Co3Fe3Si2 in R3m, #160, -4.5% biaxial strain in the (0001) plane by DFT-r2SCAN -> net moment 1.37 μB per atom [observed: unstrained Fe1.5Co1.5Si (alloy, Fm-3m): saturation moment per atom 1.405 μB (1.8 K, SQUID magnetometry)]
B2FeN3 in R32, #155, spins alternating (10-10) planes by DFT-PBEsol -> net moment 0.00 μB per atom
Co2Fe3Ni7 in P-4m2, #115, +2.4% biaxial strain in the (001) plane, other dimensions held by PW91 -> net moment 1.36 μB per atom
Ba2MnSb4Ti in I-4m2, #119, +2.25% shear strain between [110] and [001] by DFT-r2SCAN (remark: doubtful) -> net moment 0.38 μB per atom
BiFe2O6Sc in R3, #146, +1.5% biaxial strain in the (0001) plane by DFT-PBEsol -> net moment 0.60 μB per atom
MnCoPd3Pt3 in Pmm2, on the lattice of MnCoPd3Fe3 by DFT-PBEsol -> net moment 0.90 μB per atom
AgCo2Ni in P3m1, #156, -1% uniaxial strain along [0001] by DFT-PBEsol -> net moment 0.95 μB per atom
Ba2OsGaO6 in Fm-3m by LAK (remark: not the ground state; doubtful: a missing or small moment may come from starting with too little spin, or none) -> net moment 0.00 μB per atom